GeC (space group P63/mmc), at 2 GPa by rev-vdW-DF2 → cell volume per atom 15.2 Å3/atom
Cd3Zn2S3Se2 (space group Cm) by PET-OMAD-S (machine-learned potential) → cell volume per atom 23.6 Å3/atom
WS3 (space group Pm-3m), +3% biaxial strain in the (001) plane by optB88-vdW → cell volume per atom 27.0 Å3/atom
Ru5NiGe3Si3 (space group Imm2), +0.8% uniaxial strain parallel to [010] by PET-OMAD-S (machine-learned potential) → cell volume per atom 12.8 Å3/atom
InScAlN3 (space group P3m1) by PBEsol → cell volume per atom 10.7 Å3/atom
BaCdPF (space group P4/nmm) by PBE → cell volume per atom 22.9 Å3/atom
ScAlO3 (space group C2/m), -1.5% equibiaxial strain in (001) by PET-OMat-S (machine-learned potential) → cell volume per atom 10.5 Å3/atom; vs measured: unstrained ScAlO3 (Pnma): volume 9.30 Å³/atom (diffraction)
PtOS (space group P3m1) by rev-vdW-DF2 → cell volume per atom 14.2 Å3/atom
In2SbAs (space group P-4m2) by LDA → cell volume per atom 30.6 Å3/atom
TiV4Si3 (space group I4/mcm) by PBEsol → cell volume per atom 13.1 Å3/atom
Zn2SeTe (space group Pm), -2.25% equibiaxial strain in (001) by r2SCAN → cell volume per atom 24.7 Å3/atom
K5AgTe3 (space group P-62m) by LDA → cell volume per atom 38.3 Å3/atom